Simulation summary

tetragonal Pt2Si, point defect Zn_Pt, x_Zn = 3.12% / r2SCAN-L / density of states within about 0.4 eV of the Fermi level: 0.308 states/eV per atom
Ti4MoNi [P4/mmm, tetragonal] / r2SCAN / lattice constant a: 3.120 Å / lattice constant c: 9.457 Å
polar orthorhombic HfO2 [Pca21, orthorhombic], point defect Ca_Hf, on 1 of 8 sublattice sites / vdW-DF-C09 / net spin moment of the cell: 2 μB / largest spin moment on one atom: 0.486 μB
cubic BaSi2, point defect Zr_Ba, on 1 of 8 sublattice sites / LAK / net spin moment of the cell: 2.002 μB / largest spin moment on one atom: 0.899 μB
LiCuGa2Se4 [I-42m, tetragonal] / PET-MAD-S 1.6 (machine-learned potential) / volume: 22 Å³ per atom
Al2NP [Pmn21, orthorhombic], point defect H_i^0, 32 atoms/cell / LMBJ (remark: doubtful: the moment doesn't fit the electron count, so bands are partly filled on this k-mesh) / net spin moment of the cell: 0.556 μB / largest spin moment on one atom: 0.072 μB
NbMo2Ir [Ama2, orthorhombic] / PBEsol / volume: 16 Å³ per atom
SrAgCrTe3 [P21/m, monoclinic] / r2SCAN+rVV10 / energy of formation: -0.8 eV per atom
WMoS4 [Cmm2], sheet, 2 layers / r2SCAN+D3(BJ) / calculated smallest direct gap: 1.829 eV [expt.: bulk WMoS4 (alloy, P63/mmc): smallest direct gap 1.92 eV (80 K, reflectance)]
InSbTe2 [R3m], (11-20) surface, 8.6 Å film / r2SCAN / surface energy: 0.2 J/m²
Sr2Pt2In [C2/c, monoclinic] / PET-OMat-S (machine-learned potential) / energy of formation: -0.8 eV per atom
BaIr [Pnma] / r2SCAN / density of states within about 0.4 eV of the Fermi level: 0.523 states/eV per atom
wolframite-type FeMoO4 [P2/c, monoclinic], (1 1 0) face, 7.1 Å slab / r2SCAN (remark: doubtful: it includes the strain energy of another functional's geometry) / surface energy: 1.5 J/m²
WVO4 [Pbcn, orthorhombic], (0 1 0) face, 16.6 Å slab / r2SCAN (remark: not the ground state; doubtful: the cells may be in different spin or electronic states, so their differences needn't come from the stated change) / work function: 5.1 eV
ZrSSe [P63mc, hexagonal], point defect Cl_S, on 1 of 8 sublattice sites / DD-RSH-CAM / calculated widest gap near the Fermi level: 0.956 eV / calculated gap between filled and empty levels: 0.000 eV [expt.: undoped ZrSSe (alloy, P-3m1): band gap 1.32 eV (optical absorption)]
VWSn [I4/mmm], (110) surface, 8.9 Å film / r2SCAN (remark: doubtful) / surface energy: 1.8 J/m²